{"compound": "Mn₂BaGe₂", "space_group": "I4/mmm", "method": "DFT (r2SCAN)", "largest local moment [μB]": 3.92, "magnetization [T]": 0.00, "abs(P(EF)) [%]": 0.00, "energy of the lowest non-ferromagnetic order relative to the ferromagnetic state [meV per magnetic atom]": -92, "observed": "ordered moment 3.6 μB (for Mn, 2 K, neutron diffraction)"}
{"compound": "NiSnB₂O₆", "space_group": "R3̄", "method": "r2SCAN+U", "formation energy per atom [eV atom⁻¹]": -2.20}
{"compound": "ScAlB₂O₆", "space_group": "R3̄", "method": "DFT (r2SCAN)", "net magnetic moment μ [Bohr magnetons per atom]": 0.00}
{"compound": "MgLi₂Ge", "space_group": "F4̄3m", "system": "(331) surface plane", "method": "r2SCAN+rVV10", "γ_surf [J/m2]": 0.90}